First-principles data

crystal	space group	case	functional	remark	result	experimental value
orthorhombic MnB4	Pnnm	+1% biaxial strain in the (100) plane	DFT-PBEsol	-	lattice parameter a 4.553 Å; unit-cell parameter b 5.391 Å; lattice parameter c 2.949 Å; mass per unit volume 4.504 g/cm³; mean nearest-neighbour (NN) spacing 1.783 Å; shortest bond length from B to its first coordination sphere 1.725 Å	unstrained MnB4 (monoclinic): density 4.45 g/cm³ (theoretical density)
trigonal ordered CuGa0.5Al0.5O2	P-3m1	+1.6% biaxial strain in the (0001) plane	DFT-r2SCAN	-	lattice parameter a 2.954 Å; lattice parameter c 11.34 Å; mass per unit volume 5.578 g/cm³; mean nearest-neighbour (NN) spacing 1.885 Å; shortest bond length from Ga to its first coordination sphere 1.986 Å; first-shell Ga bond distance (max.) 1.986 Å	-
tetragonal SnGa2PtSr	I4mm	at 10 GPa	DFT-r2SCAN	-	lattice parameter a 4.316 Å; lattice parameter c 10.87 Å; mass per unit volume 8.870 g/cm³; mean nearest-neighbour (NN) spacing 2.641 Å; avg. NN distance at the Sn site (5 neighbors) 2.706 Å	-
orthorhombic Ni12Pt2MoCr	Cmmm	-	DFT-PBEsol	-	lattice parameter a 7.027 Å; unit-cell parameter b 10.08 Å; lattice parameter c 5.127 Å; mass per unit volume 11.37 g/cm³; mean nearest-neighbour (NN) spacing 2.465 Å; shortest bond length from Cr to its first coordination sphere 2.480 Å	-
Mn2Al	I4/mmm	+1% biaxial strain in the (110) plane	DFT-r2SCAN	-	lattice parameter a 2.780 Å; lattice parameter c 8.889 Å; mass per unit volume 6.617 g/cm³; mean nearest-neighbour (NN) spacing 2.393 Å; shortest bond length from Al to its first coordination sphere 2.510 Å; first-shell Al bond distance (max.) 2.864 Å	-
rhombohedral Fe2Se3	R-3	spins ferromagnetic	DFT-PBEsol	-	lattice parameter a 6.066 Å; lattice parameter c 15.12 Å; mass per unit volume 7.211 g/cm³; mean nearest-neighbour (NN) spacing 2.358 Å	-
Ag2CuAsO4	P1	-	DFT-r2SCAN	-	lattice parameter a 5.002 Å; unit-cell parameter b 5.064 Å; lattice parameter c 5.292 Å; mass per unit volume 6.422 g/cm³; mean nearest-neighbour (NN) spacing 1.901 Å	-
tetragonal In3Rh2Ru	I4/mmm	-	DFT-r2SCAN	-	lattice parameter a 4.532 Å; lattice parameter c 19.25 Å; mass per unit volume 10.94 g/cm³; mean nearest-neighbour (NN) spacing 2.768 Å; shortest bond length from Rh to its first coordination sphere 2.771 Å; first-shell Rh bond distance (max.) 2.783 Å	-
monoclinic Al2SSe2	Cc	-0.5% uniaxial strain along [001]	DFT-HSE06	-	lattice parameter a 11.67 Å; unit-cell parameter b 6.653 Å; lattice parameter c 7.314 Å; mass per unit volume 3.327 g/cm³; mean nearest-neighbour (NN) spacing 2.277 Å; shortest bond length from Al to its first coordination sphere 2.181 Å	-
tetragonal ZnBe4Te5	I-4m2	-	DFT-HSE06	-	lattice parameter a 4.044 Å; lattice parameter c 28.83 Å; mass per unit volume 5.209 g/cm³; mean nearest-neighbour (NN) spacing 2.466 Å	-
tetragonal WIrO4	I41md	-	DFT-r2SCAN	-	lattice parameter a 6.522 Å; lattice parameter c 6.315 Å; mass per unit volume 10.88 g/cm³; mean nearest-neighbour (NN) spacing 1.963 Å	-
L10 FeNi	-	+2.25% uniaxial strain along [110]	DFT-PBEsol	-	lattice parameter a 2.481 Å; lattice parameter c 3.520 Å; mass per unit volume 8.784 g/cm³; mean nearest-neighbour (NN) spacing 2.463 Å; shortest bond length from Fe to its first coordination sphere 2.463 Å; first-shell Fe bond distance (max.) 2.506 Å	unstrained FeNi (tetrataenite, P4/mmm): a = 2.533, c = 3.582 Å (X-ray diffraction), density 8.275 g/cm³ (calculated from cell)
CsRbH2Cl4	I422	at 1.5 GPa	DFT-HSE06	-	lattice parameter a 7.112 Å; lattice parameter c 8.411 Å; mass per unit volume 2.827 g/cm³; mean nearest-neighbour (NN) spacing 2.012 Å; shortest bond length from Cl to its first coordination sphere 1.543 Å; first-shell Cl bond distance (max.) 1.543 Å	-
monoclinic Ir2PtCoGe2Si6	Pm	-	DFT-r2SCAN	-	lattice parameter a 7.023 Å; unit-cell parameter b 3.942 Å; lattice parameter c 7.054 Å; mass per unit volume 8.659 g/cm³; mean nearest-neighbour (NN) spacing 2.379 Å; conventional unit-cell parameter β 110.7 degrees	-
tetragonal CoRhCaP2	I-4m2	at 8 GPa	DFT-r2SCAN	-	lattice parameter a 3.892 Å; lattice parameter c 9.360 Å; mass per unit volume 6.182 g/cm³; mean nearest-neighbour (NN) spacing 2.418 Å; shortest bond length from Co to its first coordination sphere 2.290 Å; first-shell Co bond distance (max.) 2.290 Å	-
orthorhombic IrSeBr	Pmmn	at 2 GPa	r²SCAN+D3(BJ)	-	lattice parameter a 3.696 Å; unit-cell parameter b 4.855 Å; lattice parameter c 7.349 Å; mass per unit volume 8.842 g/cm³; mean nearest-neighbour (NN) spacing 2.472 Å; shortest bond length from Se to its first coordination sphere 2.442 Å	-
triclinic C8H8OS2	P-1	-	r²SCAN+D3(BJ)	doubtful: the cell may not be fully relaxed	lattice parameter a 6.752 Å; unit-cell parameter b 7.852 Å	-
rhombohedral Hf3S2SeTe3	R3	-	r²SCAN+D3(BJ)	-	lattice parameter a 6.602 Å; lattice parameter c 19.28 Å; mass per unit volume 7.266 g/cm³; mean nearest-neighbour (NN) spacing 2.660 Å	-
trigonal MgPbSrH6	P3m1	-	DFT-HSE06	-	lattice parameter a 5.560 Å; lattice parameter c 4.173 Å; mass per unit volume 4.833 g/cm³; mean nearest-neighbour (NN) spacing 2.048 Å; shortest bond length from Mg to its first coordination sphere 1.886 Å; first-shell Mg bond distance (max.) 2.098 Å	-
Ti3Sn	Cmcm	-	DFT-r2SCAN	-	lattice parameter a 5.734 Å; unit-cell parameter b 10.50 Å; lattice parameter c 4.738 Å; mass per unit volume 6.107 g/cm³; mean nearest-neighbour (NN) spacing 2.819 Å	a = 5.87, b = 10.37, c = 4.76 Å (93 K, powder X-ray diffraction, on the paper's own axes); Ti3Sn (P63/mmc): density 6 g/cm³
Sn4SiCGe4	P1	-	DFT-r2SCAN	-	lattice parameter a 5.785 Å; unit-cell parameter b 6.989 Å; lattice parameter c 7.065 Å; mass per unit volume 5.593 g/cm³; mean nearest-neighbour (NN) spacing 2.307 Å; shortest bond length from C to its first coordination sphere 1.899 Å	-
AsTe2	C2/m	-	rev-vdW-DF2	-	lattice parameter a 17.52 Å; unit-cell parameter b 4.134 Å; lattice parameter c 12.92 Å; mass per unit volume 5.965 g/cm³; mean nearest-neighbour (NN) spacing 2.720 Å; conventional unit-cell parameter β 128.2 degrees	-
monoclinic W6Mo	C2/m	at 12 GPa	DFT-r2SCAN	-	lattice parameter a 18.01 Å; unit-cell parameter b 4.428 Å; lattice parameter c 2.714 Å; mass per unit volume 18.49 g/cm³; mean nearest-neighbour (NN) spacing 2.711 Å; shortest bond length from W to its first coordination sphere 2.710 Å	-
tetragonal Fe7Ge	I4/mmm	-	DFT-r2SCAN	-	lattice parameter a 3.525 Å; lattice parameter c 15.63 Å; mass per unit volume 7.924 g/cm³; mean nearest-neighbour (NN) spacing 2.493 Å	-